{"compound": "CdSe", "space_group": "P3221", "system": "using the HgSe cell parameters", "measured": "unstrained CdSe (P63mc): Poisson's ratio 0.37, longitudinal speed of sound 3.68 km/s (polycrystal, 295 K, ultrasonic pulse-echo), transverse speed of sound 1.622 km/s (polycrystal, 295 K, ultrasonic pulse-echo), Debye temperature 180 K", "method": "PET-OMAD-S+D3(BJ) (machine-learned potential)", "second-order elastic constant C44 [GPa]": 16.45, "isotropic Poisson ratio (VRH)": 0.287, "longitudinal wave velocity of the polycrystalline aggregate [km/s]": 2.921, "aggregate shear-wave velocity VS [km/s]": 1.597, "θD^el [K]": 184.6}
{"compound": "AlGa2As3", "space_group": "Imm2", "system": "+1.6% uniaxial deformation along [010]", "method": "GFN1-xTB (tight binding)", "E(ε) − E(0) [meV atom⁻¹]": 1.397, "σ_uniaxial (tensile > 0) [GPa]": 1.172}
{"compound": "RhHfGe", "space_group": "P-62m", "system": "+0.75% (0001) biaxial strain", "method": "PET-OMAD-S (machine-learned potential)", "atomic volume [Å3/atom]": 16}
{"compound": "WTaCSi", "space_group": "R3m", "method": "PET-OMat-S (machine-learned potential)", "min. optical phonon freq. at Γ (imag. as negative) [cm^-1]": 127.4}
{"compound": "Ni2WTi", "space_group": "P4/mmm", "method": "revPBE", "density of states within about 0.2 eV of the Fermi energy [states/eV per atom]": 0.968, "average Fermi velocity [10⁵ m/s]": 2.888}
{"compound": "InB3N2As2", "space_group": "Imm2", "method": "DFT-LDA", "electron band mass [m₀]": 0.42}
{"compound": "AlN", "measured": "a = 3.11, c = 4.98 Å (wurtzite, 300 K), density 3.26 g/cm³ (wurtzite, 300 K)", "method": "GGA-PBE", "lattice parameter a [angstrom]": 3.129, "c [angstrom]": 5.017, "mass per unit volume [g/cm³]": 3.201, "⟨dNN⟩ [angstrom]": 1.902, "smallest first-neighbour distance of nitrogen [angstrom]": 1.902, "longest N–X distance (X = first-shell neighbor) [angstrom]": 1.914}
{"compound": "wurtzite ZnSe", "space_group": "P63mc", "measured": "ZnSe (zincblende, F-43m): bulk modulus 62.4 GPa", "method": "GGA-PBE", "bulk elastic modulus [GPa]": 57}
{"compound": "Hf2ZrSnO8", "space_group": "Amm2", "method": "DFT-LDA", "remark": "doubtful: it includes the strain energy of another functional's geometry", "formation energy from the elements [eV/atom]": -3.3}
{"compound": "Sn3CdO4", "system": "sheet, using the PbSn3O4 cell parameters", "method": "PW91", "remark": "doubtful", "E_vac − E_CBM [eV]": 2.9}
{"compound": "ZnIn2HfO6", "space_group": "P-6m2", "method": "SevenNet-l3i5 (machine-learned potential)", "formation energy from the elements [eV/atom]": -1.9}
{"compound": "Sn2GeSe6", "space_group": "C2/m", "system": "-1.2% (001) biaxial strain", "method": "PBE+D3(BJ)", "E(ε) − E(0) [meV atom⁻¹]": 1.834, "average of the two in-plane principal stresses (tension taken as positive) [GPa]": -0.992}
{"compound": "HgZn2SeTe2", "space_group": "I-4m2", "method": "HSE03", "calculated bandgap energy [eV]": 0.9}
{"compound": "VTe2", "system": "sheet", "method": "GGA-PBEsol", "E_vac − E_CBM [eV]": 5.0}
{"compound": "Hf2W2NbN5", "space_group": "Cm", "method": "WC", "density of states within about 0.2 eV of the Fermi energy [states/eV per atom]": 0.300}
{"compound": "Zn2CdSe3", "space_group": "P63mc", "method": "MACE-MPA-0+D3(BJ) (machine-learned potential)", "formation energy from the elements [eV/atom]": -0.6}
{"compound": "TiZrS2Se2", "space_group": "P3m1", "method": "PBE+D3(BJ)", "mass per unit volume [g/cm³]": 4.708, "⟨dNN⟩ [angstrom]": 2.528, "lattice parameter a [angstrom]": 3.562, "c [angstrom]": 11.59, "Ti-site bond length averaged over the 6 nearest neighbours [angstrom]": 2.508}
{"compound": "W3MoS2Se6", "space_group": "P3m1", "system": "-2% uniaxial strain along [1-100]", "method": "GFN1-xTB (tight binding)", "E(ε) − E(0) [meV atom⁻¹]": 4.107, "σ_uniaxial (tensile > 0) [GPa]": -3.634}
{"compound": "AgLiCS3", "space_group": "Cc", "method": "MACE-MPA-0 (machine-learned potential)", "min. optical phonon freq. at Γ (imag. as negative) [cm^-1]": 37.99}
{"compound": "BiSbS3", "system": "sheet", "method": "GGA-PBEsol", "electron band mass [m₀]": 0.20}
{"compound": "Hf2NbTiO8", "space_group": "P-4m2", "system": "on the lattice of Hf2GeTiO8", "method": "GGA-PBE", "calculated bandgap energy [eV]": 0.0}
{"compound": "CuCdO2", "space_group": "P4/mmm", "method": "MACE-MPA-0 (machine-learned potential)", "second-order elastic constant C44 [GPa]": 14.33, "isotropic Poisson ratio (VRH)": 0.375}
{"compound": "AlTaCSi", "space_group": "R3m", "method": "GGA-PBEsol", "calculated bandgap energy [eV]": 0.0}
{"compound": "Sr2ZrSnO6", "space_group": "Pmm2", "method": "GGA-PBEsol", "remark": "doubtful", "harmonic mean of the directional hole effective masses [m₀]": 1.374}